Computed values

Within r²SCAN, MgIn2HfO6 [P-3m1] is found to have a volume of 12.7 Å³/atom.

Within SevenNet-l3i5 (machine-learned potential), TiNbSi4 [F222] (uniaxial strain ε = +1.5% along [001]) is found to have a volume of 14.6 Å³/atom.

Cd3Zn5O8 [Pm] was studied in MACE-MPA-0+D3(BJ) (machine-learned potential), where its volume equals 13.6 Å³/atom.

Within rVV10, Mo2S2SeTe [P3m1] (-0.5% biaxial strain in the (0001) plane) is found to have a volume of 20.9 Å³/atom.

Within GGA-PBE, ZnIn2SiO6 [R-3] (+3% equibiaxial strain in (0001)) is found to have a volume of 11.3 Å³/atom.

BiSbTe3 [R-3m] (uniaxial strain ε = -1.5% along [1-100]) was studied in PBE+D3(BJ), where its volume equals 32.4 Å³/atom.

EuCaHfTiO6 [F-43m] was studied in MACE-MPA-0 (machine-learned potential), where its volume equals 13.0 Å³/atom.

Within MACE-MPA-0 (machine-learned potential), SnSi7 [R3] is found to have a volume of 19.9 Å³/atom.

Zr2Cd [I4/mmm] was studied in PET-OMat-S (machine-learned potential), where its volume equals 22.5 Å³/atom.

In experiments on unstrained SiO2 (P6222), the volume is 13.23 Å³/atom (diffraction). beta-quartz silica (uniaxial strain ε = -1.2% along [1-100]) was studied in GGA-PBE, where its volume equals 14.0 Å³/atom.

Within MACE-MPA-0 (machine-learned potential), Co5PdNi [Cm] (+2% equibiaxial strain in (001)) is found to have a volume of 11.9 Å³/atom.

Within LDA, SnZnS2 [Pm] (-4.5% equibiaxial strain in (010)) is found to have a volume of 21.6 Å³/atom.

Within PBE+D3(BJ), In2Ga2SSe3 [P3m1] (at 0.5 GPa) is found to have a volume of 25.6 Å³/atom.

Within r²SCAN+rVV10, Ga4S3Te3 [C2/m] is found to have a volume of 24.0 Å³/atom.

Sn6O [P-31c] was studied in r²SCAN+rVV10, where its volume equals 23.2 Å³/atom.

Within LDA, Au2AgIn2 [P3m1] (+4.5% equibiaxial strain in (0001)) is found to have a volume of 19.7 Å³/atom.